Computed values

Formula; Symmetry; Case; experimental value; Method; Volume [Å³/atom]
BaTiO3; Amm2; -; volume 12.87 Å³/atom (diffraction); DFT-PBE; 13.3
tetragonal Hf2Zr3O10; I4/mmm, #139; +3.6% biaxial strain in the (001) plane; -; DFT-PBEsol; 11.4
orthorhombic W6Mo; Fmmm, #69; +1% biaxial strain in the (010) plane; -; GFN1-xTB (tight binding); 17.5
Fe3CoMnNi; P4mm; -; -; MEAM (force field); 11.7
trigonal CdMnTe2; P-3m1, #164; -; -; DFT-r2SCAN; 26.7
defect chalcopyrite ZnGa2S4; I-4; -; -; DFT-PBEsol; 20.6
K2Li2AsBr; R3m; at 2 GPa; -; DFT-PBEsol; 29.1
monoclinic Co2AgPd; P2/m, #10; -; -; DFT-PBEsol; 13.2
monoclinic Ga4PAs3; Cm, #8; -; -; DFT-r2SCAN; 22.3
purple plague (AuAl2); Fm-3m, #225; +0.75% uniaxial strain along [001]; unstrained AuAl2 (Fm-3m): volume 18.00 Å³/atom (diffraction); DFT-PBE; 18.6
rhombohedral VHfCN; R3m, #160; -; -; PET-OMAD-S (machine-learned potential); 10.2
Si2CGe; P-6m2; at 2 GPa; -; DFT (LDA); 17.9
trigonal PdAs2O6; P-31m, #162; -; -; PET-OMat-S (machine-learned potential); 11.1
VTa2NbN4; P3m1; at 3 GPa; -; DFT-r2SCAN; 12.2
tetragonal NbMoRu6; P4/mmm, #123; +3% biaxial strain in the (001) plane; -; PET-OMat-S (machine-learned potential); 14.9
tetragonal LiSbS2; I41/amd, #141; at 4 GPa; -; MACE-MPA-0 (machine-learned potential); 19.1